Computed values

At the DD-r2SCANH level, Cd substituting for Li in KLiSO4 (P31c) (1 in 6) (remark: doubtful) shows a calculated largest energy gap near the Fermi level of 4.279 eV.

At the PBEsol+DMFT level, Hf<sub>2</sub>Ta<sub>2</sub>NbC<sub>5</sub>(001) surface (I4/mmm) (slab thickness = 11.2 Å) shows a largest screened d-shell local moment in the paramagnetic phase of 0.067 μB, a maximum equal-time d-shell moment of 1.656 μB and a m*/m<sub>band</sub> of 1.016.

At the DFT (LDA) level, a Pt atom occupying a Ru lattice site (PtRu) in YRuIrB<sub>2</sub> (I-4m2) (substituted fraction x = 1/5) shows a N(E) within ~0.4 eV of E<sub>F</sub> of 0.302 states/eV per atom.

According to DFT (r2SCAN), a neutral vacant Sc site (VSc) in InScO<sub>3</sub> (R3m) (vs. pure elements, 35 atoms/cell) has a defect formation energy of 14.0 eV.

According to DFT (r2SCAN), Sr2Sc2Ag2TeSe5 (Cm) has a strong-absorption onset (α = 10 μm⁻¹) of 2.300 eV, a R at 589 nm of 29.49 %, an index of refraction n for 589 nm light of 3.369, an extinction coefficient k at 589 nm of 0.155, an index of refraction n for 193 nm light of 1.909 and an extinction coefficient k at 193 nm of 1.766.

At the DFT (r2SCAN) level, ThPd<sub>2</sub>Ge<sub>2</sub> (I4/mmm) shows an average volume per atom of 19 Å³ per atom.

According to hybrid DFT (HSE06), In<sub>2</sub>S<sub>3</sub> (Fddd) has an average volume per atom of 23 Å³ per atom. In experiments on In2S3 (R-3c), the volume is 21.83 Å³/atom (diffraction).

According to DFT (r2SCAN), a Na atom occupying a Ca lattice site (NaCa) in Ca<sub>2</sub>CuO<sub>3</sub> (Immm) (substituted fraction x = 1/10) has a ΔE<sub>sub</sub> of 3.0 eV.

At the vdW-DF-C09 level, CoAg<sub>3</sub>Cu<sub>2</sub> (C2/m) (remark: doubtful: it includes the strain energy of another functional's geometry) shows a formation enthalpy of 0.2 eV per atom.

At the hybrid DFT (HSE06) level, Mg<sub>8</sub>Au<sub>3</sub>Bi<sub>2</sub>(010) surface (Cmmm) (slab thickness = 7.3 Å) shows an electron work function of 4.3 eV.

At the HISS level, a Cr atom occupying a Cd lattice site (CrCd) in CdIn<sub>2</sub>O<sub>4</sub> (I4<sub>1</sub>/amd) (substituted fraction x = 1/4) shows a calculated HOMO-LUMO energy gap ΔE<sub>HL</sub> of 1.883 eV, a net spin magnetization integrated over the cell of 4 μB and a maximum local spin moment of 3.424 μB.

According to DFT (r2SCAN), cubic KTaO<sub>3</sub> has a strong-absorption onset (α = 10 μm⁻¹) of 3.449 eV, an index of refraction n for 589 nm light of 2.338, an extinction coefficient k at 589 nm of 0.000 and an index of refraction n for 193 nm light of 1.995. Measurements on KTaO3 (Pm-3m) find a refractive index of 2.2425 (at 589 nm).

According to DFT (PBEsol), CsBaIrH<sub>6</sub>(110) surface (F-43m) (slab thickness = 5.8 Å) has an IP of 4.0 eV.

According to vdW-DF2, La substituting for Ta in TaSi2 (P3212) (1 in 9) has a N(E) within ~0.4 eV of E<sub>F</sub> of 0.297 states/eV per atom.

According to DFT (r2SCAN), neutral antisite S on the Hf sublattice (SHf) (site 1 of 2) in Hf<sub>2</sub>TaS<sub>3</sub>Se<sub>3</sub> (P3m1) (supercell of 36 atoms) has a N(E) within ~0.4 eV of E<sub>F</sub> of 0.240 states/eV per atom.

At the DFT (PBEsol) level, Y<sub>6</sub>PdBi<sub>2</sub>(10-10) surface (P-62m) (slab thickness = 7.2 Å) shows an electron work function of 3.2 eV.

According to DFT (r2SCAN), a Hf atom occupying a Co lattice site (HfCo) in Mn<sub>2</sub>CoGe (F-43m) (substituted fraction x = 1/8) has a unit-cell parameter a of 5.952 Å, an average distance from the impurity site to the 8 nearest atoms of 2.765 Å and a relative variation of the volume per atom of 0.252 %.

At the HISS level, neutral H at an interstitial site (H<sub>i</sub>) in Pt<sub>3</sub>In (C2/m) (supercell of 32 atoms) shows a N(E) within ~0.4 eV of E<sub>F</sub> of 0.390 states/eV per atom.

At the r2SCAN+D3(BJ) level, Pt2Se3Te (Pm) shows a N(E) within ~0.4 eV of E<sub>F</sub> of 0.282 states/eV per atom.

At the SevenNet-0 (machine-learned potential) level, an Al atom occupying a Cu lattice site (AlCu) in stannite Cu<sub>2</sub>ZnSnSe<sub>4</sub> (substituted fraction x = 1/8) shows a ΔE<sub>sub</sub> of -1.0 eV.

According to DFT (LDA), a Pb atom occupying a Ga lattice site (PbGa) in In<sub>2</sub>GaAlN<sub>4</sub> (P-42m) (substituted fraction x = 1/4) (remark: doubtful: it includes the strain energy of another functional's geometry) has a ΔE<sub>sub</sub> of 3.1 eV.

At the SevenNet-0 (machine-learned potential) level, Sr3CaO4 (Pm-3m) shows a polycrystalline longitudinal sound velocity of 5.941 km s⁻¹, a S-wave velocity of the polycrystalline material of 3.459 km s⁻¹ and a Debye temperature derived from elastic moduli of 445.6 K.

According to BEEF-vdW, the (110) surface of Ba2YMoO6 (Fm-3m) (8.8 Å film) (remark: doubtful: it includes the strain energy of another functional's geometry) has a surface energy of 1.2 J/m².

At the BLYP+D3 level, a Li atom occupying a Hg lattice site (LiHg) in Cd<sub>3</sub>HgS<sub>3</sub>Se (Cm) (substituted fraction x = 1/4) shows a calculated largest energy gap near the Fermi level of 0.935 eV and a calculated HOMO-LUMO energy gap ΔE<sub>HL</sub> of 0.000 eV.

At the DFT (LDA) level, SnH<sub>2</sub>F<sub>2</sub> (P2<sub>1</sub>) shows a calculated largest energy gap near the Fermi level of 3.574 eV and a calculated HOMO-LUMO energy gap ΔE<sub>HL</sub> of 3.574 eV.

At the DFT (PBEsol) level, NaAsS<sub>2</sub> (C2/c) shows an electron effective mass m* of 0.34 m0.

According to r2SCAN+SOC, SrPd<sub>3</sub>P (C2/m) has a N(E) within ~0.4 eV of E<sub>F</sub> of 0.403 states/eV per atom.

At the AM05 level, Sr2TaNbO6 (P4/mmm) shows a N(E) within ~0.4 eV of E<sub>F</sub> of 0.228 states/eV per atom.

At the hybrid DFT (HSE06) level, La<sub>3</sub>Pt<sub>2</sub>NiZnSn<sub>2</sub>(010) surface (Amm2) (slab thickness = 12.9 Å) shows an electron work function of 2.6 eV.

At the DFT (PBEsol) level, an Al atom occupying a Ti lattice site (AlTi) (6-fold site) in Ti<sub>3</sub>C<sub>2</sub>Si (P6<sub>3</sub>/mmc) (substituted fraction x = 1/24) shows a N(E) within ~0.4 eV of E<sub>F</sub> of 0.296 states/eV per atom.

At the DFT (PBEsol) level, a S atom occupying a Te lattice site (STe) in Ti<sub>5</sub>Te<sub>4</sub> (I4/m) (substituted fraction x = 1/12) shows a ΔE<sub>sub</sub> of -1.2 eV.

At the DFT (r2SCAN) level, FePt<sub>2</sub>(001) surface (I4/mmm) (slab thickness = 11.3 Å) shows a net magnetization of 1.3 μB per atom.